{"compound": "CrTiSiO5", "space_group": "P-1", "method": "r²SCAN+U", "heat of formation [eV per atom]": -2.9}
{"compound": "Na1 O2 Sm1", "space_group": "Cccm", "method": "HSE", "heat of formation [eV per atom]": -2.8}
{"compound": "Lu1 Pb2 S4 Tl1", "space_group": "Cmmm", "method": "r²SCAN+rVV10", "shear modulus of elasticity [GPa]": 32, "modulus of elasticity [GPa]": 82}
{"compound": "Cs3Sb7", "space_group": "R3c", "method": "r²SCAN+rVV10", "calculated band-gap energy [eV]": 1.5}
{"compound": "Ca1 Sn1 Sr1", "space_group": "Pnma", "method": "GGA-PBE", "density [g cm⁻³]": 3.86, "energy relative to competing phases [meV atom⁻¹]": -42, "cohesion energy [eV per atom]": 2.91}
{"compound": "Sr2NF", "space_group": "R-3m", "method": "r²SCAN", "average volume per atom [Å3/atom]": 19}
{"compound": "Mn1 O4 W1", "space_group": "C2/m", "experimental value": "Mn1 O4 W1 (wolframite, monoclinic P2/c): ordered moment 4.5 μB (for Mn, 9 K, neutron diffraction)", "method": "r²SCAN+rVV10", "maximum local moment m_max [μ_B]": 3.27, "spontaneous magnetization [T]": 0.00, "abs(P(EF)) [%]": 0.0, "FM stabilisation energy against the most favourable competing order [meV per magnetic atom]": -43}
{"compound": "Cs1 Mo2 O13 P3", "space_group": "P2_1", "method": "r²SCAN+U", "calculated band-gap energy [eV]": 2.4}
{"compound": "Ba2 La2 Ni1 O12 Te2", "space_group": "R-3", "method": "r²SCAN+U", "heat of formation [eV per atom]": -2.5}
{"compound": "Ba1 Cu1 La1 O5 Tl1", "space_group": "C2", "method": "r²SCAN", "average volume per atom [Å3/atom]": 15}
{"compound": "VRuBe2", "space_group": "I4/mmm", "system": "no spin", "method": "r²SCAN", "average volume per atom [Å3/atom]": 11}
{"compound": "Co2 Cr3 Mo1 O8", "space_group": "R-3m", "method": "r²SCAN", "calculated smallest valence-to-conduction band separation at the same k-point [eV]": 1.49}
{"compound": "Ac3 Fe4 La1 O12", "space_group": "Pm", "method": "r²SCAN+U", "maximum local moment m_max [μ_B]": 3.92, "spontaneous magnetization [T]": 0.00, "FM stabilisation energy against the most favourable competing order [meV per magnetic atom]": -260.7}
{"compound": "Ba1 Cs2 Eu1 I6", "space_group": "P31c", "method": "GGA-PBE", "density [g cm⁻³]": 3.71, "energy relative to competing phases [meV atom⁻¹]": 9, "cohesion energy [eV per atom]": 2.98}
{"compound": "Br1 Sc1 Se1", "space_group": "Pmmn", "method": "HSEsol", "average volume per atom [Å3/atom]": 28}
{"compound": "Li1 Mg5 Sn3", "space_group": "Imm2", "method": "GGA-PBE", "heat of formation [eV per atom]": -0.2}
{"compound": "Be1 Fe2 Se4", "space_group": "I-4", "method": "r²SCAN+rVV10", "maximum local moment m_max [μ_B]": 3.45, "spontaneous magnetization [T]": 0.00, "FM stabilisation energy against the most favourable competing order [meV per magnetic atom]": -453}
{"compound": "ordered CrAs0.5P1.5", "space_group": "Pm", "method": "HSE", "calculated band-gap energy [eV]": 0.2}
{"compound": "LiAu2", "space_group": "Fd-3m", "method": "r²SCAN", "B0 [GPa]": 90}
{"compound": "Cr1 La1 O6 Sb1", "space_group": "C2/c", "method": "r²SCAN+U", "magnetization M [μ_B/atom]": 0.0}
{"compound": "K1 Mg1 P1", "space_group": "P4/nmm", "system": "start: HSE06", "method": "G₀W₀@HSE06", "lowest direct HSE06+G0W0 bandgap [eV]": 3.09, "G0W0 offset of the lowest direct gap above the band gap (HSE06 starting point) [eV]": 0.05}
{"compound": "SrCrO4", "space_group": "I41/a", "method": "r²SCAN+rVV10", "calculated smallest valence-to-conduction band separation at the same k-point [eV]": 2.77}
{"compound": "LaInBr4", "space_group": "I41/amd", "method": "optB86b-vdW", "magnetization M [μ_B/atom]": 0.0}
{"compound": "Cd1 F6 Si1", "space_group": "R-3", "method": "HSE", "calculated smallest valence-to-conduction band separation at the same k-point [eV]": 7.46}
{"compound": "Br5 Ga4 Na1", "space_group": "Cmcm", "method": "HSE", "calculated band-gap energy [eV]": 1.9}
{"compound": "ScCr2Si6", "space_group": "C222", "method": "r²SCAN", "shear modulus of elasticity [GPa]": 110, "modulus of elasticity [GPa]": 259}
{"compound": "Ca1 F6 Pu1", "space_group": "Amm2", "method": "r²SCAN", "remark": "the magnetic order is undecided", "magnetization M [μ_B/atom]": 0.5}
{"compound": "Br6 Cs2 Mn1 Na1", "space_group": "I4/mmm", "method": "r²SCAN+U+rVV10", "maximum local moment m_max [μ_B]": 4.06, "spontaneous magnetization [T]": 0.15, "abs(P(EF)) [%]": 100, "FM stabilisation energy against the most favourable competing order [meV per magnetic atom]": 15}
{"compound": "ZnFe4CrO8", "space_group": "I-4m2", "method": "r²SCAN+U", "density [g cm⁻³]": 5.13, "energy relative to competing phases [meV atom⁻¹]": 135}
{"compound": "Cs1 Hg1 Se3 Y1", "space_group": "Cmcm", "experimental value": "band gap 2.54 eV (single crystal, (001) face, single-crystal optical absorption)", "method": "HSE", "calculated band-gap energy [eV]": 2.4}
{"compound": "Ni7Si2P10", "space_group": "C2/m", "method": "GGA-PBE", "density [g cm⁻³]": 4.99, "energy relative to competing phases [meV atom⁻¹]": 25, "cohesion energy [eV per atom]": 4.47, "electronic density of states at the Fermi level N(EF) [per eV per atom]": 0.30}
{"compound": "BaFeO2F", "space_group": "P4/mmm", "method": "r²SCAN", "heat of formation [eV per atom]": -2.6}